Computed values

| crystal | symmetry | system | experimental value | method | remark | V/N [Å3/atom] |
|---|---|---|---|---|---|---|
| tetragonal ordered Pt₃In₀.₅Al₀.₅ | P4/mmm, #123 | at 1.5 GPa | - | MACE-MPA-0 (machine-learned potential) | - | 15.8 |
| cubic MoFe₂Al | Fm3̄m, #225 | - | - | MACE-MPA-0 (machine-learned potential) | not the ground state | 12.6 |
| Mn4O3S3 | R32 | +1.5% biaxial strain in the (0001) plane | - | MACE-MPA-0 (machine-learned potential) | - | 15.3 |
| orthorhombic FeCoB₂ | Pmc2₁, #26 | - | - | MACE-MPA-0 (machine-learned potential) | - | 7.7 |
| cubic CoIrAl₂ | Fm3̄m, #225 | - | - | DFT-PBE | - | 12.8 |
| cubic ZnPt | P2₁3, #198 | - | ZnPt (P4/mmm): volume = 14.40 Å³/atom (diffraction) | DFT-PBEsol | - | 14.4 |
| trigonal ordered GaP₀.₅Sb₀.₅ | P3m1, #156 | +2% biaxial strain in the (0001) plane | - | BLYP | - | 28.3 |
| MgGeO3 | R32 | - | MgGeO3 (C2/c): volume = 10.88 Å³/atom (293 K, diffraction) | DFT (r2SCAN) | - | 9.6 |
| hexagonal ordered Ni₂Si₀.₂₅Ge₀.₇₅ | P6̄m2, #187 | at 8 GPa | - | DFT-PBE | - | 11.3 |
| tetragonal ordered Al₀.₇₅In₀.₂₅ | I4/mmm, #139 | -2% biaxial strain in the (001) plane | - | DFT (LDA) | doubtful: the k-mesh, or the interpolation on it, may be too coarse | 18.1 |
| tetragonal LaPd₂Si₂ | I4/mmm, #139 | - | - | DFT (LDA) | - | 17.5 |
| monoclinic Cd₃SeTe₂ | Cm, #8 | Cm order with 39% unlike pairs | - | DFT-PBEsol | - | 32.1 |
| Cs2SnCl6 | Fm-3m | at 1 GPa | Cs2SnCl6 (Fm-3m) at ambient pressure: volume = 30.97 Å³/atom (diffraction) | CHGNet 0.3.0 (machine-learned potential) | - | 31.7 |
| SrMg2CO | P3m1 | -0.8% biaxial strain in the (10-10) plane | - | DFT-PBEsol | - | 15.3 |
| rhombohedral PdCoOS | R3m, #160 | +1% biaxial strain in the (11-20) plane | - | LAK | - | 14.0 |
| cubic KTe₂O₆ | Fd3̄m, #227 | - | KTe2O6 (C2/m): volume = 14.34 Å³/atom (diffraction) | SevenNet-0 (machine-learned potential) | - | 16.0 |
| Al2PBr | P-6m2 | - | - | rev-vdW-DF2 | - | 25.9 |
| Rb3Au3Sb2 | R-3m | -0.75% uniaxial strain along [0001] | unstrained Rb3Au3Sb2 (R-3m): volume = 32.49 Å³/atom (diffraction) | DFT-PBE | - | 35.2 |
| orthorhombic Nb₂WMoSi₈ | Cmm2, #35 | - | - | DFT-PBEsol | - | 13.9 |
| cuprite cuprous oxide | - | +1% uniaxial strain along [110] | unstrained Cu2O (Pn-3m): volume = 12.96 Å³/atom (diffraction) | DFT-PBEsol | - | 12.8 |
| WC-type tantalum carbide | P6̄m2, #187 | - | TaC (Fm-3m): volume = 11.04 Å³/atom (diffraction) | DFT-PBE | - | 11.6 |
| monoclinic PtNi₃Si₄ | Pm, #6 | - | - | PET-OMat-S (machine-learned potential) | - | 13.0 |
| tetragonal Pt₈Ga₂Te | P4/mmm, #123 | - | - | SevenNet-0 (machine-learned potential) | - | 16.7 |
| tetragonal ScCd₂AsO₆ | P4/mmm, #123 | - | - | PET-OMat-S (machine-learned potential) | - | 12.1 |
| rhombohedral ordered GaTe₀.₅Se₀.₅ | R3m, #160 | - | - | MACE-MPA-0+D3(BJ) (machine-learned potential) | - | 27.0 |
| W2MoSi6 | C2/m | -4.5% biaxial strain in the (001) plane | - | PET-OMAD-S (machine-learned potential) | - | 12.5 |
| monoclinic TiSiO₄ (titanium orthosilicate) | C2, #5 | +1.5% uniaxial strain along [001] | - | DFT (r2SCAN) | - | 17.9 |
| CaTiO2S | P3m1 | - | - | DFT-PBE | - | 14.2 |
| In2NP | P3m1 | - | - | PET-MAD-S 1.6 (machine-learned potential) | - | 20.3 |
| CdZn3S3Se | P3m1 | - | - | DFT (r2SCAN) | - | 21.8 |
| rhombohedral ordered Sb₂Se₀.₅Te₂.₅ | R3̄m, #166 | -0.75% biaxial strain in the (001) plane | - | DFT (LDA) | - | 30.2 |
| tetragonal Fe₄CoPt₅ | P4/mmm, #123 | -1.5% uniaxial strain along [100] | - | PET-OMat-S (machine-learned potential) | - | 12.9 |